formula, space group, theory, calculated band gap E_g [eV], experiment
InAlP2, R3m, evGW0@r²SCAN, 2.0, "Al0.5In0.5P (alloy, F-43m): smallest direct gap = 2.69 eV (film, 5 K)"